Simulation summary

Calculations on the neutral O vacancy (V_O) (site 2 of 4) in MgZn6O7 (space group No. 44) (28-atom cell, chemical potentials of the pure elements) with DFT-PBEsol yield a formation enthalpy of 4.24 eV.

Calculations on Br substituting for Cl in RbRuCl6 (space group R-3m) (1 in 24) with r2SCAN0 yield a theoretical largest Eg near the Fermi energy of 2.586 eV, a theoretical energy gap between occupied and unoccupied states of 2.586 eV, a net μ_spin per cell of 0.000 μB and a largest atomic spin magnetic moment of 2.136 μB.

With r2SCAN+rVV10, we obtain for a Ni-on-Pd substitution (Ni_Pd) in BaPd2Al3 (space group No. 191) (substituted fraction x = 1/12) a near-Fermi-level density of states (DOS, window half-width ≈ 0.4 eV) of 0.607 states/eV per atom.

Calculations on the (110) surface of PdNi2Al3 (space group No. 123) (thickness t = 8.2 Å) with HSE03 yield a theoretical band gap Eg of 0.00 eV.

With BEEF-vdW, we obtain for the (101) surface of ScTi2Ga4 (space group No. 139) (thickness t = 12.5 Å) a near-Fermi-level density of states (DOS, window half-width ≈ 0.2 eV) of 0.969 states/eV per atom.

With DFT-PBEsol, we obtain for the (100) surface of SrIn8 (space group No. 139) (thickness t = 9.8 Å) (remark: doubtful: the cells may differ in a second way, such as a distortion that only some of them made, so their differences needn't come from the stated change) a near-Fermi-level density of states (DOS, window half-width ≈ 0.2 eV) of 0.502 states/eV per atom.

With PET-OMat-S (machine-learned potential), we obtain for VNi2Ga (space group No. 123) a Voigt–Reuss–Hill shear modulus of 73.74 GPa, a polycrystalline Young's modulus (Hill) of 193.8 GPa, a single-crystal elastic constant C11 of 250.1 GPa, a single-crystal elastic constant C12 of 117.2 GPa, a single-crystal elastic constant C13 of 147.2 GPa and a single-crystal elastic constant C33 of 240.9 GPa.

Calculations on a freestanding sheet of Pt3TeSe5 (space group No. 146) (layer count 2) with HSE06+D3(BJ) yield a theoretical band gap Eg of 0.82 eV.

With DFT-r2SCAN, we obtain for a neutral Al vacancy (next to 9 Al and 3 W) in WAl5 (space group P-1) (36-atom cell) a near-Fermi-level density of states (DOS, window half-width ≈ 0.4 eV) of 0.187 states/eV per atom.

Calculations on the (010) surface of Y6Au5Sn (space group No. 65) (thickness t = 7.6 Å) with HISS yield a near-Fermi-level density of states (DOS, window half-width ≈ 0.2 eV) of 0.558 states/eV per atom.

With r2SCAN+D3(BJ), we obtain for the (110) surface of NH4At (space group P-43m) (6.2 Å film) a conduction band minimum below the vacuum level of 2.15 eV.

With HSEsol, we obtain for W substituting for Ti in Ti2NbTa2C5 (space group R-3m) (1 in 8) a near-Fermi-level density of states (DOS, window half-width ≈ 0.4 eV) of 0.254 states/eV per atom.

Calculations on an In-on-Ge substitution (In_Ge) in ZrGeO4 (space group No. 15) (substituted fraction x = 1/4) with DFT-r2SCAN yield a net μ_spin per cell of 1 μB and a largest atomic spin magnetic moment of 0.118 μB.

Calculations on MgYNiCu (space group No. 216) with WC yield a theoretical band gap Eg of 0.00 eV.

With DFT-HSE06, we obtain for BaSrMgS2I2 (space group No. 107) an elastic-constant Debye temperature TD of 214.2 K.

Calculations on the neutral Pd vacancy (V_Pd) in UPdSn (space group No. 194) (36-atom host supercell) with DFT-PBEsol yield a mean outward displacement of first-shell atoms from the defect site of -0.013 Å and a maximum displacement of a host atom from its unrelaxed position of 0.051 Å.

With v2-sregTM, we obtain for a (110) film of ThSe (about 10 Å thick, with Y for the outermost Th) a near-Fermi-level density of states (DOS, window half-width ≈ 0.2 eV) of 0.705 states/eV per atom.

With HISS, we obtain for a sheet of MoSSe (space group R3m) (2 layers) a theoretical band gap Eg of 1.67 eV. As measured, MoSSe (Janus 1H monolayer, P3m1) has an optical gap of 1.75 eV (monolayer, 77 K, photoluminescence).

Calculations on the (100) surface of BaPt2Al2 (space group No. 129) (thickness t = 6.6 Å) with PBEsol+SOC yield a theoretical band gap Eg of 0.00 eV.

With DFT-PBEsol, we obtain for PdCuZnAl (space group No. 99) a ΔHf of -0.47 eV atom⁻¹.

With DFT-HSE06, we obtain for Nb9SeS8 (space group No. 160) (dopants far apart) (remark: doubtful: it includes the strain energy of another functional's geometry) a pair binding energy (negative = bound) of -0.061 eV.

With DFT-HSE06, we obtain for the (100) surface of BaZn2AsSb (space group No. 129) (thickness t = 7.3 Å) a work function of 3.64 eV.

Calculations on Sr2Pt6BSb (space group R-3m) with DFT-r2SCAN yield a lattice constant a of 5.883 Å and a c lattice constant of 19.34 Å.

With PET-OMAD-S (machine-learned potential), we obtain for Ta3VCu2 (space group No. 38) a volume of 14.9 Å3/atom.

With HSEsol+SOC, we obtain for Hf3Zr2S2Se8 (space group Cm) a theoretical band gap Eg of 0.93 eV.

With MACE-MPA-0 (machine-learned potential), we obtain for AuSn2Sb (space group R3m) a volume of 27.2 Å3/atom.

With r2SCAN+D3(BJ), we obtain for the (101) surface of Zr3NbPd2 (space group No. 123) (thickness t = 12.7 Å) a near-Fermi-level density of states (DOS, window half-width ≈ 0.2 eV) of 1.057 states/eV per atom.

With DFT-PBEsol, we obtain for Ta2Mo9 (space group No. 2) (remark: doubtful: it relaxed to a cell whose proportions differ from the given one's by over 8%) an elastic-constant Debye temperature TD of 425.5 K.

Calculations on the neutral Gd vacancy (V_Gd) in GdBiO3 (space group No. 8) (30-atom host supercell) with DFT-r2SCAN yield a net μ_spin per cell of 36 μB and a largest atomic spin magnetic moment of 6.922 μB.

Calculations on FrCdP (space group P4/nmm) with DFT-HSE06 yield a theoretical band gap Eg of 0.80 eV.

Calculations on the (10-11) surface of Ta2MoN3 (space group No. 189) (thickness t = 9.7 Å) with DFT-r2SCAN yield a near-Fermi-level density of states (DOS, window half-width ≈ 0.2 eV) of 0.327 states/eV per atom.

Calculations on a neutral H interstitial (H_i) in ordered Sc0.5Ga0.125Al0.375N (space group No. 8) (32-atom cell, chemical potentials of the pure elements) with DFT-HSE06 (remark: doubtful: it includes the strain energy of another functional's geometry) yield a formation enthalpy of 2.24 eV.